GGA-PBEsol gives B4 MgO an a of 3.301 Å, a unit cell dimension c of 5.016 Å, a ρ of 2.828 g cm⁻³ and a mean distance to the closest neighbouring atom of 1.974 Å. When MgO (Fm-3m) is measured, the density is 3.58 g/cm³ (Irtran 5). Stillinger-Weber (force field) predicts that Hg2SeTe (P-4m2, tetragonal) (+3.6% [110]/[001] shear strain) has a lowest Γ-point phonon frequency excluding acoustic modes (imaginary reported as negative) of 58.14 cm^-1. SevenNet-l3i5 (machine-learned potential) gives Mg2CdZnO4 (Pm, monoclinic) ((001)-plane biaxial strain: -1%) an E(ε) − E(0) of 1.207 meV atom⁻¹ and an average of the two in-plane principal stresses (tension taken as positive) of -1.439 GPa. PBE+U gives Au2Zr2MnF14 (C2/m) an a of 9.251 Å, a unit-cell parameter b of 6.714 Å, a unit cell dimension c of 9.756 Å and a β (conventional cell) of 90.30 degrees. r²SCAN predicts that KNaNiF4 (Fmm2, orthorhombic) ((001)-plane biaxial strain: -0.5%) has a me* of 5.16 mₑ. PET-OMat-S (machine-learned potential) gives ThNi4Al8 (I4/mmm, tetragonal) a bulk modulus K of 121 GPa. GW (G₀W₀@LDA) gives WMoS4 (P-6m2, hexagonal) (under uniaxial strain of +1.2% in the [0001] direction) a computed VBM–CBM gap of 1.34 eV. Experiment gives unstrained WMoS4 (alloy, P63/mmc) a band gap of 1.4 eV (photoluminescence at ambient conditions). MACE-MPA-0 (machine-learned potential) gives an atomically thin sheet of Sn2SSe a mean 2D Young's modulus of 25.77 N/m. PET-OMat-S (machine-learned potential) predicts that In6AlSb7 (Cm, monoclinic) (remark: without LO-TO splitting) has a highest optical phonon frequency at Γ of 281 cm^-1. GGA-PBEsol gives LaInV2O8 (I-4m2, tetragonal) an enthalpy of formation of -2.54 eV per atom. PET-MAD-S 1.6 (machine-learned potential) gives WRu3N4 (P-3m1, trigonal) (remark: without LO-TO splitting) a highest optical phonon frequency at Γ of 539 cm^-1. PET-OMat-S (machine-learned potential) gives Zn2HgTe3 (I-4m2, tetragonal) an elastic modulus C44 of 26.00 GPa, an isotropic Poisson ratio (VRH) of 0.296, a longitudinal sound velocity vl (polycrystalline) of 3.195 km s⁻¹, an isotropic aggregate VS of 1.719 km s⁻¹ and a θD^el of 180.2 K.